Simulation summary

Q: What does PBE+U give for WZnO4 [P2/c]?
A: The G_iso is 44.5 GPa, the polycrystalline Young's modulus E is 120 GPa, the Poisson's ratio (polycrystalline average) is 0.351, the elastic stiffness c11 is 211 GPa, the elastic stiffness c12 is 88.1 GPa and the elastic stiffness c13 is 109 GPa.

Q: What does revPBE give for KTP-type RbTiO5P?
A: The average volume per atom is 14.9 Å³/atom.
In experiments on it, the volume is 13.91 Å³/atom (293 K, diffraction).